First-principles data

Crystal  Symmetry  Case  Theory  Theoretical energy gap [eV]  experiment
trigonal Sn3S2Se4  P-3m1  -  DFT-LDA  0.6  -
orthorhombic Au2CdGeSe2Te2  Fmm2  -  r²SCAN  0.0  -
rhombohedral Ge6SiC  R3m  +1% axial strain along [0001] at fixed cross-section  GFN1-xTB (tight binding)  0.0  -
chalcopyrite magnesium silicon nitride  I-42d  -  GLLB-SC  6.5  MgSiN2 (wurtzite-type superstructure, orthorhombic, Pna21): band gap = 5.6 eV (powder, X-ray absorption and emission spectroscopy)
trigonal Pt-Cd compound Pt2Cd3  P-3m1  -  HSE  0.0  -
trigonal Cu-Al compound Cu2Al3  P-3m1  -  HSE  0.0  -
orthorhombic Ge7C  Amm2  -  HSE12  0.0  -
wurtzite magnesium selenide  -  -  HSE  3.7  MgSe (zincblende, F-43m): band gap = 4.0 eV
rhombohedral Ba-Cd-Ag compound Ba2Cd3Ag  R-3m  in the unit cell of Ba2Mg3Ag  HSE  0.0  -
rhombohedral KBiSSe  R3m  -  GW (G0W0 from HSE06)  2.3  -
SrS2  I4/mcm  -  r²SCAN  1.7  SrS2 (C2/c): band gap = 2.47 eV (nanostructure, diffuse reflectance)
cubic Mg-Ir-Ag-In compound MgIrAgIn  F-43m  -  HSE  0.0  -
tetragonal Mn-Ga-Bi compound Mn2GaBi3  P-4m2  -  HSE  0.0  -
hexagonal Hf-Zr compound Hf3Zr  P-6m2  -  HISS+SOC  0.0  -
YHS2  Pmn21  -  DD-r²SCANH  4.2  -
monoclinic Mg2BN2Br  C2/c  pressure: 2 GPa  B3LYP  5.2  -